{"formula": "hexagonal intermetallic HfMn₆Sn₆", "sg": "P6/mmm, #191", "case": "under biaxial strain of +0.75% in the (0001) plane", "xc": "DFT (PBE)", "volume [Å³/atom]": 18}
{"formula": "hexagonal TlZn₃PAs₂", "sg": "P6̄m2, #187", "case": "under biaxial strain of -0.5% in the (0001) plane", "xc": "DFT (PBEsol)", "volume [Å³/atom]": 21}
{"formula": "triclinic manganese nickel vanadium oxide Mn₂NiV₆O₁₈", "sg": "P1̄, #2", "xc": "PBE+U", "volume [Å³/atom]": 12}
{"formula": "rhombohedral indium gallium arsenide In₂Ga₃As₅", "sg": "R3m, #160", "case": "under biaxial strain of +2% in the (0001) plane", "xc": "PET-OMat-S (machine-learned potential)", "volume [Å³/atom]": 27}
{"formula": "monoclinic hafnium tin sulfide HfSn₂S₆", "sg": "C2/m, #12", "case": "P = 6 GPa", "xc": "PET-OMat-S+D3(BJ) (machine-learned potential)", "volume [Å³/atom]": 20}
{"formula": "orthorhombic hafnium palladium silicide HfPdSi", "sg": "Pnma, #62", "case": "P = 15 GPa", "xc": "r²SCAN+rVV10", "volume [Å³/atom]": 15, "measured": "HfPdSi (Pnma) at ambient pressure: volume = 16.05 Å³/atom (diffraction)"}
{"formula": "hexagonal thallium scandium sulfide TlScS₂", "sg": "P6₃/mmc, #194", "case": "under biaxial strain of -1% in the (0001) plane", "xc": "RPBE", "volume [Å³/atom]": 24}
{"formula": "cubic TiHfSrBaO₆", "sg": "F4̄3m, #216", "xc": "DFT (PBE)", "volume [Å³/atom]": 14}
{"formula": "rhombohedral Si₇C₃Ge₄", "sg": "R3m, #160", "xc": "vdW-DF-C09", "volume [Å³/atom]": 16}
{"formula": "orthorhombic tungsten molybdenum selenide WMo₃Se₈", "sg": "Pmm2, #25", "xc": "GFN1-xTB (tight binding)", "remark": "doubtful: it relaxed to a cell whose proportions differ from the given one's by over 8%", "volume [Å³/atom]": 20}
{"formula": "TiO₂(B)", "case": "+2.4% uniaxial strain parallel to [001]", "xc": "CHGNet 0.3.0 (machine-learned potential)", "volume [Å³/atom]": 12, "measured": "unstrained TiO2 (P42/mnm): volume = 10.41 Å³/atom (diffraction)"}
{"formula": "tetragonal BSbO₄", "sg": "I4₁/amd, #141", "xc": "SevenNet-l3i5 (machine-learned potential)", "volume [Å³/atom]": 9}
{"formula": "trigonal indium gallium nitride InGaN₂", "sg": "P3m1, #156", "case": "under biaxial strain of -1.2% in the (0001) plane", "xc": "GFN1-xTB (tight binding)", "volume [Å³/atom]": 15}
{"formula": "trigonal mercury zinc sulfide HgZnS₂", "sg": "P3m1, #156", "xc": "PET-OMAD-S+D3(BJ) (machine-learned potential)", "volume [Å³/atom]": 21}
{"formula": "SnGeSiSe6", "sg": "Cc", "xc": "DFT (PBE)", "volume [Å³/atom]": 30}
{"formula": "AlInGa2Sb4", "sg": "Pm", "case": "-0.8% biaxial strain in the (001) plane", "xc": "DFT (PBE)", "remark": "doubtful: the k-mesh, or the interpolation on it, may be too coarse", "volume [Å³/atom]": 31}